DFT results

Compound & Symmetry & System & Functional & Remark & Maximum zone-center phonon frequency (no LO-TO splitting) [cm-1] & measured \\
\hline
Ba$_{2}$N & No. 129 & - & optPBE-vdW & without LO-TO splitting & 473 & - \\
InCu2PSe4 & I-42m & - & PET-MAD-S 1.6+D3(BJ) (machine-learned potential) & without LO-TO splitting & 237 & - \\
TaZnAg & No. 129 & - & PET-OMat-S (machine-learned potential) & without LO-TO splitting & 180 & - \\
wolframite-type MgWO4 & P2/c & -0.8% biaxial strain in the (001) plane & PBEsol & without LO-TO splitting & 909 & unstrained MgWO4 (wolframite, P2/c): highest zone-centre phonon = 916.8 cm⁻¹ (298 K, highest Raman-active mode, Ag; infrared modes not listed, Raman spectroscopy) \\
In$_{2}$Br$_{4}$ICl & No. 8 & on the lattice of Sc2Br4ICl & MACE-MPA-0+D3(BJ) (machine-learned potential) & without LO-TO splitting & 237 & - \\
ZnTe & No. 186 & at 4 GPa & PBEsol & without LO-TO splitting & 220 & ZnTe (zinc blende, F-43m) at ambient pressure: highest zone-centre phonon = 177 cm⁻¹ (single crystal, 300 K, off-resonance Raman) \\
ScGa3O6 & P-6m2 & - & PBEsol & without LO-TO splitting & 789 & - \\
CdHgZn$_{2}$S$_{4}$ & No. 38 & - & PBEsol & without LO-TO splitting & 314 & - \\
HfRu$_{4}$Zn$_{2}$Ge & No. 123 & - & PBEsol & without LO-TO splitting & 264 & - \\
CuCNSe & No. 186 & - & MACE-MPA-0 (machine-learned potential) & without LO-TO splitting & 2206 & - \\
Li$_{4}$GaBr$_{5}$ & No. 87 & - & r2SCAN & without LO-TO splitting & 280 & - \\
BaY$_{2}$O$_{4}$ & No. 63 & - & MACE-MPA-0 (machine-learned potential) & without LO-TO splitting & 565 & - \\
Ga$_{7}$PSb$_{6}$ & No. 119 & - & PBEsol & without LO-TO splitting & 305 & - \\
Cd$_{5}$HgSe$_{4}$Te$_{2}$ & No. 156 & - & r2SCAN & without LO-TO splitting & 193 & - \\
TaSi5C6 & P3m1 & - & PET-OMAD-S (machine-learned potential) & without LO-TO splitting & 873 & - \\
GdCuO2 & P63/mmc & -1% biaxial strain in the (0001) plane & rigid-ion Morse (force field) & doubtful: it relaxed to a cell whose proportions differ from the given one's by over 8%; without LO-TO splitting & 781 & - \\